Al₄Ni₃Rh (space group P4/mmm) was studied in mBEEF, where its E_form equals -0.89 eV/atom.
Ni₃Pd₃Mn₂ (space group Pmmm) was studied in HISS (remark: doubtful: it relaxed to a cell whose proportions differ from the given one's by over 8%), where its volume equals 14.2 Å^3/atom.
Within GGA-PBEsol, NiPdFe (space group Amm2) is found to have a volume of 12.2 Å^3/atom.
Zr₂BiNaO₆ (space group C2/m) was studied in HSE, where its electron effective mass m* equals 1.46 m_0.
Ti₃Hf₃GeSi₂ (space group P6̄2m) was studied in r²SCAN, where its computed band gap equals 0.00 eV.
ZnSnPb₅Se₇ (space group R3m) was studied in GFN1-xTB (tight binding), where its volume equals 25.0 Å^3/atom.
PbAu₆Sr₂ (space group Fm3̄m) was studied in PET-MAD-S 1.6 (machine-learned potential), where its E_form equals -0.49 eV/atom.
Within r²SCAN, Mo₃Si₅Ge (space group C2) is found to have a volume of 13.6 Å^3/atom.
IrRu₅MoW (space group P1) was studied in r²SCAN, where its ρ equals 14.42 g/cm3, its mean nearest-neighbour (NN) spacing equals 2.676 Å, its unit-cell edge length a equals 6.984 Å, its b-axis length equals 6.984 Å and its lattice constant c equals 6.984 Å.
C₆H₅FN₂ (space group P1̄) (4.5 GPa) was studied in r²SCAN+D3(BJ), where its computed smallest direct gap equals 3.528 eV.
AuScSr₂S₆ (space group Fm3̄m) was studied in PET-OMat-S (machine-learned potential), where its lowest Γ-point phonon frequency excluding acoustic modes (imaginary reported as negative) equals -138.4 cm^-1.
Within HSE, CoSr₂O₃Cl (space group P4/nmm) (spin-restricted) is found to have a computed smallest direct gap of 2.620 eV.
Zr₄Se₅S₃ (space group Pm) was studied in rVV10, where its Voigt–Reuss–Hill shear modulus equals 17.31 GPa, its aggregate Young's modulus Y (VRH) equals 44.57 GPa and its Poisson's ratio (Voigt–Reuss–Hill average) equals 0.288.
Within r²SCAN, CuSrGe₃ (space group I4mm) (with the lattice vectors of SrPdGe₃) is found to have a computed band gap of 0.00 eV.
Within GGA-PBEsol, Sc₃Ra₂BaSi₃H₃ (space group R3) (remark: doubtful: it relaxed to a cell whose proportions differ from the given one's by over 8%; without LO-TO splitting) is found to have a highest Γ-point phonon frequency of 888 cm^-1.
Zn₂SnCdTe₄ (space group C2/m) was studied in MACE-MPA-0 (machine-learned potential) (remark: without LO-TO splitting), where its highest Γ-point phonon frequency equals 125 cm^-1.
In the lab, unstrained BeS (cubic, F-43m) shows a density of 2.36 g/cm³ (298 K). In the lab, unstrained BeS (sphalerite, F-43m) shows a = 4.865 Å (298 K). zinc blende BeS (+1.5% biaxial strain parallel to (111)) was studied in HSE, where its unit-cell edge length a equals 4.891 Å, its ρ equals 2.333 g/cm3, its mean nearest-neighbour (NN) spacing equals 2.100 Å, its minimum first-shell coordination distance d_min of S equals 2.100 Å, its maximum first-shell bond length around sulfur equals 2.124 Å and its lattice strain perpendicular to the (111) planes equals -0.549 %.
NaNCO (space group R3m) (8 GPa) was studied in GW (G0W0 from PBE), where its computed band gap equals 7.81 eV.
Li₃NaH₄Se₄ (space group P2) was studied in DD-r²SCANH, where its computed smallest direct gap equals 5.215 eV.
Experiment gives ZnS (F-43m) a Poisson's ratio of 0.318 (isotropic average of measured elastic constants) and a transverse speed of sound of 2.776 km/s (295 K, Voigt-Reuss-Hill average of measured elastic constants). Experiment gives ZnS (phase not stated) a longitudinal speed of sound of 5.51 km/s. 9R-ZnS was studied in HSE, where its elastic stiffness c13 equals 43.08 GPa, its elastic stiffness c33 equals 141.7 GPa, its elastic stiffness c44 equals 29.36 GPa, its Poisson's ratio (Voigt–Reuss–Hill average) equals 0.301, its polycrystalline longitudinal sound velocity equals 5.455 km/s and its polycrystalline transverse sound velocity equals 2.909 km/s.
Sn₂Rh₃Ba (space group P6/mmm) was studied in SevenNet-0 (machine-learned potential), where its E_form equals -0.60 eV/atom.
Within GGA-PBEsol, Mg₆SiGe₃ (space group Immm) is found to have an E_form of -0.15 eV/atom.
Within r²SCAN+D3(BJ), SnHf₄S₇Se₃ (space group P3m1) (under uniaxial strain of +0.8% in the [112̄0] direction) is found to have a ΔE vs. the undeformed cell of 0.573 meV atom⁻¹ and a tension-positive uniaxial stress of 1.057 GPa.
Within r²SCAN, Sc₂C (space group P3̄m1) (8 GPa) is found to have a unit-cell edge length a of 3.247 Å, a lattice constant c of 5.464 Å, a ρ of 3.392 g/cm3, a mean nearest-neighbour (NN) spacing of 2.245 Å, a minimum first-shell coordination distance d_min of C of 2.245 Å and a maximum first-shell bond length around carbon of 2.245 Å.
wurtzite ZnO (-2.4% biaxial strain parallel to (101̄0)) was studied in PET-OMat-S+D3(BJ) (machine-learned potential), where its ΔE vs. the undeformed cell equals 7.816 meV atom⁻¹ and its average in-plane stress (σ_xx + σ_yy)/2 (tensile > 0) equals -4.156 GPa.
Within PET-MAD-S 1.6 (machine-learned potential), gamma-TeO₂ (under uniaxial strain of +2% in the [001] direction) is found to have a ΔE vs. the undeformed cell of 0.710 meV atom⁻¹ and a tension-positive uniaxial stress of 0.723 GPa.
Mo₄TaZr (space group Cmmm) was studied in GGA-PBEsol, where its computed band gap equals 0.00 eV.
Within vdW-DF, Y3PtLi2 (space group P-3m1) is found to have a computed band gap of 0.00 eV.
Within BLYP+SOC, Co₄Sc₅Sb (space group P4/mmm) is found to have a net magnetization of 0.04 μB/atom.
CaBiSe2Br (space group C2/m) (+1.5% biaxial strain in the (001) plane) was studied in r²SCAN, where its maximum first-shell bond length around selenium equals 3.202 Å and its lattice strain perpendicular to the (001) planes equals -0.826 %.
Within rev-vdW-DF2, CSe2 (space group Pa-3) (at 6 GPa) is found to have a reciprocal of the direction-averaged inverse hole effective mass of 0.614 m_0.
Within GGA-PBEsol, Au₄PdCa₅ (space group P4/mmm) is found to have a volume of 22.4 Å^3/atom.